WC gives AlFe<sub>2</sub>V (P4/mmm, no. 123) an electronic density of states near the Fermi level (within about 0.2 eV) of 0.483 states/eV per atom and a Fermi-surface average of v<sub>F</sub> of 1.864 10⁵ m/s. vdW-DF3-opt2 predicts that A15 RhCr<sub>3</sub> has an electronic density of states near the Fermi level (within about 0.2 eV) of 1.625 states/eV per atom. MS0 predicts that InTiSc<sub>2</sub> (P4/mmm, no. 123) (keeping the Sc<sub>2</sub>ZrIn lattice) has an electronic density of states near the Fermi level (within about 0.2 eV) of 1.072 states/eV per atom and a Fermi-surface average of v<sub>F</sub> of 2.873 10⁵ m/s. DFT-HSE06 predicts that WNb<sub>2</sub>Hf<sub>2</sub>C<sub>5</sub> (R3m, no. 160) has an electronic density of states near the Fermi level (within about 0.2 eV) of 0.201 states/eV per atom. DFT (LDA) gives In2GeTe4 (I-4m2) (on the lattice of Bi2GeTe4) an electronic density of states near the Fermi level (within about 0.2 eV) of 0.644 states/eV per atom. BLYP gives Co2AlSn2 (P-3m1) an electronic density of states near the Fermi level (within about 0.2 eV) of 0.487 states/eV per atom. WC gives VHfRu<sub>2</sub>N<sub>4</sub> (R3m, no. 160) an electronic density of states near the Fermi level (within about 0.2 eV) of 0.409 states/eV per atom, a spin polarization near E<sub>F</sub> of 87.28 % and a largest single-site spin moment (m<sub>max</sub>) of 1.010 μB. DFT-r2SCAN predicts that RuZrTi<sub>2</sub>N<sub>4</sub> (P-6m2, no. 187) (pressurized to 9 GPa) has an electronic density of states near the Fermi level (within about 0.2 eV) of 0.689 states/eV per atom. DFT-HSE06 gives IrMnP (P-62m, no. 189) an electronic density of states near the Fermi level (within about 0.2 eV) of 0.321 states/eV per atom, a spin polarization near E<sub>F</sub> of -7.66 % and a largest single-site spin moment (m<sub>max</sub>) of 4.234 μB. revTPSS gives Ga<sub>2</sub>NiRu<sub>2</sub> (I4mm, no. 107) (keeping the Ru<sub>2</sub>NiAl<sub>2</sub> lattice) an electronic density of states near the Fermi level (within about 0.2 eV) of 1.226 states/eV per atom. HISS gives TiHfTaSe6 (P3m1) an electronic density of states near the Fermi level (within about 0.2 eV) of 0.261 states/eV per atom. DFT-r2SCAN gives RhSc<sub>2</sub>Mg (P4/mmm, no. 123) (keeping the MgSc<sub>2</sub>Co lattice) an electronic density of states near the Fermi level (within about 0.2 eV) of 0.686 states/eV per atom. DFT-HSE06 gives Ni<sub>3</sub>Fe<sub>7</sub> (C2/m, no. 12) (uniaxial strain ∥ [001]: +2%, transverse dimensions constant) an electronic density of states near the Fermi level (within about 0.2 eV) of 0.350 states/eV per atom, a spin polarization near E<sub>F</sub> of -41.64 % and a largest single-site spin moment (m<sub>max</sub>) of 3.214 μB. DFT-r2SCAN predicts that SmNaTl<sub>2</sub>Cl<sub>6</sub> (Fm-3m, no. 225) has an electronic density of states near the Fermi level (within about 0.2 eV) of 0.834 states/eV per atom, a spin polarization near E<sub>F</sub> of 100 % and a largest single-site spin moment (m<sub>max</sub>) of 4.971 μB. DFT (LDA) predicts that ZrFe<sub>4</sub>Hf (F-43m, no. 216) (uniaxial strain ∥ [001]: +2%, transverse dimensions constant) has an electronic density of states near the Fermi level (within about 0.2 eV) of 1.268 states/eV per atom, a spin polarization near E<sub>F</sub> of -16.58 %, a largest single-site spin moment (m<sub>max</sub>) of 1.441 μB, an E<sub>MAE</sub> (easy axis > 0) of 0.031 meV atom⁻¹, a MAE density (easy axis if positive) of 0.373 MJ/m³ and an orbital moment m<sub>orb</sub> of the most strongly magnetic element of 0.063 μB. EV93 gives Cd<sub>4</sub>PbTe<sub>5</sub> (I4/mmm, no. 139) (remark: doubtful) an electronic density of states near the Fermi level (within about 0.2 eV) of 0.336 states/eV per atom. Experiment gives unstrained Pd3Mn (I4/mmm) an ordered moment of 4 μB (powder, for Mn, neutron diffraction). DFT-PBEsol predicts that D023 Pd<sub>3</sub>Mn ((100)-plane biaxial strain: +1%) has an electronic density of states near the Fermi level (within about 0.2 eV) of 0.933 states/eV per atom, a spin polarization near E<sub>F</sub> of -0.27 %, a largest single-site spin moment (m<sub>max</sub>) of 3.872 μB, an E<sub>strained</sub> − E<sub>unstrained</sub> of 1.112 meV atom⁻¹ and an average in-plane stress (tensile positive) of 1.403 GPa. optB86b-vdW predicts that FeSi-type CrGe has an electronic density of states near the Fermi level (within about 0.2 eV) of 0.996 states/eV per atom, a spin polarization near E<sub>F</sub> of 27.23 % and a largest single-site spin moment (m<sub>max</sub>) of 0.742 μB. DFT-r2SCAN gives Y<sub>4</sub>N<sub>3</sub> (R-3m, no. 166) (pressurized to 16 GPa) (remark: doubtful: the average over energy may be far from the value at the Fermi level itself, and can even change the other way) an electronic density of states near the Fermi level (within about 0.2 eV) of 0.229 states/eV per atom. DFT-r2SCAN gives In<sub>5</sub>N<sub>2</sub>P<sub>2</sub>Sb (I-4m2, no. 119) an electronic density of states near the Fermi level (within about 0.2 eV) of 0.191 states/eV per atom. DFT-PBEsol gives LiGe<sub>2</sub> (R-3m, no. 166) an electronic density of states near the Fermi level (within about 0.2 eV) of 0.340 states/eV per atom and a Fermi-surface average of v<sub>F</sub> of 7.532 10⁵ m/s. DFT-PBEsol gives Ni<sub>2</sub>ZrSi<sub>2</sub> (I4/mmm, no. 139) an electronic density of states near the Fermi level (within about 0.2 eV) of 0.591 states/eV per atom. DFT-r2SCAN gives ZnRu<sub>4</sub>Hf<sub>3</sub> (R-3m, no. 166) ((0001)-plane biaxial strain: +3%) an electronic density of states near the Fermi level (within about 0.2 eV) of 0.433 states/eV per atom, an E<sub>strained</sub> − E<sub>unstrained</sub> of 29.56 meV atom⁻¹ and an average in-plane stress (tensile positive) of 9.593 GPa. DFT-HSE06 predicts that ScHfP (P4/nmm) has an electronic density of states near the Fermi level (within about 0.2 eV) of 0.553 states/eV per atom. DFT-PBEsol predicts that ZnCuO<sub>2</sub> (P3m1, no. 156) has an electronic density of states near the Fermi level (within about 0.2 eV) of 0.666 states/eV per atom and a Fermi-surface average of v<sub>F</sub> of 2.192 10⁵ m/s. DFT-PBEsol predicts that Mn4Co3Pt (P4/mmm) (on the lattice of Mn4Co3Ni) has an electronic density of states near the Fermi level (within about 0.2 eV) of 0.784 states/eV per atom, a spin polarization near E<sub>F</sub> of 70.25 %, a largest single-site spin moment (m<sub>max</sub>) of 3.182 μB, an E<sub>MAE</sub> (easy axis > 0) of 0.124 meV atom⁻¹, a MAE density (easy axis if positive) of 1.766 MJ/m³ and an orbital moment m<sub>orb</sub> of the most strongly magnetic element of 0.016 μB. DFT-r2SCAN gives ScCdGa (P-6m2) an electronic density of states near the Fermi level (within about 0.2 eV) of 0.611 states/eV per atom and a Fermi-surface average of v<sub>F</sub> of 4.991 10⁵ m/s. PBEsol+SOC predicts that CoTi (P4/mmm, no. 123) (keeping the TiIr lattice) has an electronic density of states near the Fermi level (within about 0.2 eV) of 1.396 states/eV per atom and a largest single-site spin moment (m<sub>max</sub>) of 0.002 μB. In experiments on NpSb (Fm-3m), the ordered moment is 2.5 μB (NaCl type, for Np). MS-PBEl predicts that NpSb (Fm-3m, no. 225) has an electronic density of states near the Fermi level (within about 0.2 eV) of 1.927 states/eV per atom, a Fermi-surface average of v<sub>F</sub> of 0.856 10⁵ m/s, a spin polarization near E<sub>F</sub> of 93.28 % and a largest single-site spin moment (m<sub>max</sub>) of 3.776 μB. DFT-PBEsol gives Re<sub>2</sub>TaAl<sub>5</sub>Ti (Cm, no. 8) an electronic density of states near the Fermi level (within about 0.2 eV) of 0.521 states/eV per atom. DFT-r2SCAN predicts that Pt<sub>6</sub>CrMo (P4/mmm, no. 123) ((100)-plane biaxial strain: +3%) has an electronic density of states near the Fermi level (within about 0.2 eV) of 0.750 states/eV per atom, a spin polarization near E<sub>F</sub> of 42.97 %, a largest single-site spin moment (m<sub>max</sub>) of 3.581 μB, an E<sub>strained</sub> − E<sub>unstrained</sub> of 23.96 meV atom⁻¹ and an average in-plane stress (tensile positive) of 7.938 GPa. AM05 predicts that A15 AuNb<sub>3</sub> ((001)-plane biaxial strain: -3.6%) has an electronic density of states near the Fermi level (within about 0.2 eV) of 1.339 states/eV per atom.